Calculated properties

Calculations on F substituting for O (site 3 of 6) in BaLaZnNbO6 (P1) (1 in 24) with HSE06 (remark: doubtful: the cells may differ in a second way, such as a distortion that only some of them made, so their differences needn't come from the stated change) yield a calculated largest energy gap near the Fermi level of 3.255 eV and a calculated electronic gap between occupied and empty levels of 1.645 eV.
Calculations on V_Pt× (site 1 of 3) in monoclinic Pt3 S7 Se1 Sn1 (Cm, monoclinic) (supercell size: 24 atoms) with r2SCAN+rVV10 yield a calculated largest energy gap near the Fermi level of 0.727 eV and a calculated electronic gap between occupied and empty levels of 0.727 eV.
Calculations on tetragonal Al1 As5 Ga2 In2 (I4̄m2, tetragonal) with PBEsol (remark: doubtful: it relaxed to a cell whose proportions differ from the given one's by over 8%) yield a calculated largest energy gap near the Fermi level of 0.241 eV and a calculated electronic gap between occupied and empty levels of 0.241 eV.
With DD-r2SCANH, we obtain for In3AlP2Sb2 (Cmm2) a calculated largest energy gap near the Fermi level of 0.824 eV and a calculated electronic gap between occupied and empty levels of 0.824 eV.
With PBEsol, we obtain for Fᵢ× in trigonal Br6 Ge1 Rb1 Sb1 (P312, trigonal) (supercell size: 27 atoms) (remark: doubtful: the moment doesn't fit the electron count, so bands are partly filled on this k-mesh) a calculated largest energy gap near the Fermi level of 1.913 eV and a calculated electronic gap between occupied and empty levels of 0.000 eV.
Calculations on Ba2Cu2SSe2 (C2/m) with HSE06 yield a calculated largest energy gap near the Fermi level of 2.000 eV and a calculated electronic gap between occupied and empty levels of 2.000 eV.
With HSE06, we obtain for As_S (site 3 of 4) in rhombohedral Mg1 S4 Te1 Zn4 (R3m, rhombohedral) (1 of 16 replaced) (remark: doubtful: the run may have ended in a false, metastable or unconverged electronic or spin state) a calculated largest energy gap near the Fermi level of 1.772 eV, a total magnetization of the cell of 0.000 μ_B and a largest on-site spin moment of 0.072 μ_B.
With PBEsol, we obtain for K_Sr (10-fold site) in tetragonal Al1 F1 O4 Sr3 (I4/mcm, tetragonal) (1 of 12 replaced) (remark: doubtful: the moment doesn't fit the electron count, so bands are partly filled on this k-mesh) a calculated largest energy gap near the Fermi level of 4.279 eV and a calculated electronic gap between occupied and empty levels of 0.000 eV.
Calculations on a vanadium-for-Ti substitution in orthorhombic C4 Si3 Ti1 (Amm2, orthorhombic) (1 of 6 replaced) with PBE0-1/3 (remark: doubtful) yield a calculated largest energy gap near the Fermi level of 3.057 eV.
With PBE0, we obtain for Au_Ca in orthorhombic CaGe₂O₅ (1 of 4 replaced) a calculated largest energy gap near the Fermi level of 3.073 eV, a calculated electronic gap between occupied and empty levels of 3.073 eV, a total magnetization of the cell of 1 μ_B and a largest on-site spin moment of 0.585 μ_B.
Calculations on a neutral In interstitial in MoZnInF6 (P312) (27-atom cell) with r2SCAN yield a calculated largest energy gap near the Fermi level of 1.745 eV and a calculated electronic gap between occupied and empty levels of 0.116 eV.
With mBJ, we obtain for Pt_V in scheelite-type YVO₄ (1 of 4 replaced) a calculated largest energy gap near the Fermi level of 0.935 eV and a calculated electronic gap between occupied and empty levels of 0.840 eV. As measured, undoped YVO4 (I41/amd) has a band gap of 3.5 eV (host of activated phosphor).
With HSEsol, we obtain for orthorhombic Al4 Ga1 P2 Sb3 (Imm2, orthorhombic) a calculated largest energy gap near the Fermi level of 1.316 eV and a calculated electronic gap between occupied and empty levels of 1.316 eV.
Calculations on rhombohedral Hf2 O6 Sn1 Sr1 (R3, rhombohedral) with HSE06 yield a calculated largest energy gap near the Fermi level of 4.190 eV and a calculated electronic gap between occupied and empty levels of 4.190 eV.
With HSE06, we obtain for V_O× (next to 5 Ca and 1 Zn) in orthorhombic Ca3 O4 Zn1 (Cmmm, orthorhombic) (supercell size: 32 atoms) a calculated largest energy gap near the Fermi level of 2.623 eV and a calculated electronic gap between occupied and empty levels of 2.623 eV.
Calculations on Te substituting for I in a sheet of RhClI2 (1 in 16) with PBEsol (remark: doubtful) yield a calculated largest energy gap near the Fermi level of 0.572 eV.
Calculations on rhombohedral H1 Po1 Rb3 (R3̄m, rhombohedral) with vdW-DF2 yield a calculated largest energy gap near the Fermi level of 2.026 eV and a calculated electronic gap between occupied and empty levels of 2.026 eV.
With M06-SX, we obtain for Na_Ba in rhombohedral double perovskite Ba₂BiTaO₆ (1 of 6 replaced) a calculated largest energy gap near the Fermi level of 3.015 eV, a calculated electronic gap between occupied and empty levels of 0.934 eV, a total magnetization of the cell of 1 μ_B and a largest on-site spin moment of 0.193 μ_B. Measurements on Ba2BiTaO6 (R-3) find a band gap of 3.2 eV (film, 40 nm, optical absorption).
Calculations on AgZnGaS3 (Cm) with BEEF-vdW yield a calculated largest energy gap near the Fermi level of 0.940 eV and a calculated electronic gap between occupied and empty levels of 0.940 eV.
With TM, we obtain for As_O (next to 1 Sn) in Ruddlesden-Popper Ba₂SnO₄ (I4/mmm, tetragonal) (1 of 20 replaced) a calculated largest energy gap near the Fermi level of 1.596 eV and a calculated electronic gap between occupied and empty levels of 0.000 eV.
With B1WC, we obtain for Li_V in wolframite-type InVO₄ (1 of 4 replaced) a calculated largest energy gap near the Fermi level of 0.736 eV, a calculated electronic gap between occupied and empty levels of 0.000 eV, a total magnetization of the cell of 4 μ_B and a largest on-site spin moment of 0.561 μ_B.
With HSE12s, we obtain for Ni_Li in orthorhombic Ca1 Li1 Sb1 (Pnma, orthorhombic) (1 of 8 replaced) (remark: doubtful) a calculated largest energy gap near the Fermi level of 0.838 eV and a total magnetization of the cell of 1 μ_B.
With HSE06, we obtain for Ta_Zr in orthorhombic perovskite SrZrO₃ (Pnma, orthorhombic) (1 of 8 replaced) a calculated largest energy gap near the Fermi level of 5.024 eV and a calculated electronic gap between occupied and empty levels of 0.000 eV.
Calculations on V_O× (site 1 of 5) in triclinic Li2 Mo2 O10 U1 (P1̄, triclinic) (supercell size: 30 atoms) with HSEsol yield a calculated largest energy gap near the Fermi level of 2.474 eV and a calculated electronic gap between occupied and empty levels of 2.185 eV.
Calculations on Br_F in rhombohedral Cs1 F3 In1 (R3̄, rhombohedral) (1 of 18 replaced) with DSH yield a calculated largest energy gap near the Fermi level of 5.474 eV and a calculated electronic gap between occupied and empty levels of 5.474 eV.
Calculations on V_S× in monoclinic Hg2 O4 S1 (P2/c, monoclinic) (supercell size: 28 atoms) with PBEsol+D3 yield a calculated largest energy gap near the Fermi level of 1.225 eV and a calculated electronic gap between occupied and empty levels of 0.627 eV.
Calculations on tetragonal Na1 Rb1 Se1 (P4/nmm, tetragonal) with HSE06 yield a calculated largest energy gap near the Fermi level of 2.921 eV and a calculated electronic gap between occupied and empty levels of 2.921 eV.
Calculations on KAlS2 (C2/c) with DD-PBE0 yield a calculated largest energy gap near the Fermi level of 5.475 eV and a calculated electronic gap between occupied and empty levels of 5.475 eV.
Calculations on Ge_As (site 1 of 3) in monoclinic Al5 As3 Ga3 Sb5 (Cm, monoclinic) (1 of 9 replaced) with HSE06 yield a calculated largest energy gap near the Fermi level of 0.772 eV and a calculated electronic gap between occupied and empty levels of 0.000 eV.
Calculations on V_Se× (next to 4 Zn) in orthorhombic Cd2 S3 Se2 Zn3 (Imm2, orthorhombic) (supercell size: 30 atoms) with HISS yield a calculated largest energy gap near the Fermi level of 2.513 eV and a calculated electronic gap between occupied and empty levels of 2.513 eV.
With HSE06, we obtain for S_O (next to 2 Ti) in orthorhombic Ba1 O3 Ti1 (Amm2, orthorhombic) (1 of 24 replaced) a calculated largest energy gap near the Fermi level of 3.476 eV and a calculated electronic gap between occupied and empty levels of 3.476 eV. As measured, undoped Ba1 O3 Ti1 (tetragonal, P4mm) has a band gap of 3.2 eV (approximate).
Calculations on Bi_Te in chalcopyrite AgAlTe₂ (1 of 16 replaced) with PBEsol+D3 yield a calculated largest energy gap near the Fermi level of 0.814 eV and a calculated electronic gap between occupied and empty levels of 0.040 eV. When undoped AgAlTe2 (chalcopyrite, I-42d) is measured, the band gap is 2.2 eV.